{"compound": "orthorhombic Ce₃Sn₅", "space_group": "Cmcm, no. 63", "method": "DFT-r2SCAN", "remark": "the magnetic order is undecided", "largest atomic moment [μB]": 1.05, "magnetisation [T]": 0.18, "size of the spin polarisation at Fermi level [%]": 29, "lead of parallel spins over the best other order [meV per magnetic atom]": 1}
{"compound": "Ti2ZnIn", "space_group": "P4/mmm", "system": "(211) surface", "method": "DFT-PBEsol", "surface energy [J/m2]": 1.83}
{"compound": "La6FeSn2", "space_group": "Fm-3m", "method": "DFT-r2SCAN", "volume [Å³/atom]": 30.9}
{"compound": "monoclinic La₅Te₇", "space_group": "C2/m, no. 12", "method": "Meep, on r2SCAN+rVV10", "contrast of the mask's dense lines [%]": 94.1, "mask's difference in best focus between two pitches [nm]": 8.2}
{"compound": "monoclinic GaAl₂N₃", "space_group": "Cm, no. 8", "method": "DD-RSH-CAM with spin-orbit coupling", "computed band gap [eV]": 5.41, "measured": "GaAl2N3 (alloy, P63mc): band gap = 4.87 eV (film, optical transmittance and reflectance)"}
{"compound": "tetragonal RbPb₂Sn₂", "space_group": "I4/mmm, no. 139", "method": "r2SCAN+rVV10", "shear modulus [GPa]": 6, "Young's modulus [GPa]": 18}
{"compound": "orthorhombic barium digermanate", "space_group": "Cmce, no. 64", "method": "Boltzmann equation in r2SCAN", "share of the lattice thermal conductivity that is tunnelling between modes at 300 K by the Boltzmann equation in r2SCAN [%]": 6.62, "ratio of the best direction's lattice thermal conductivity to the worst's at 300 K by the Boltzmann equation in r2SCAN": 2.70, "lattice thermal conductivity in its worst direction at 300 K by the Boltzmann equation in r2SCAN [W/(m K)]": 2.49, "mean width of the phonons, as a share of their frequency, at 300 K by the Boltzmann equation in r2SCAN [%]": 1.72, "mean lattice thermal conductivity at 300 K by the Boltzmann equation in r2SCAN [W/(m K)]": 4.81}
{"compound": "orthorhombic Ca₃Cu₂O₅", "space_group": "Immm, no. 71", "method": "r2SCAN+U", "volume [Å³/atom]": 12.1}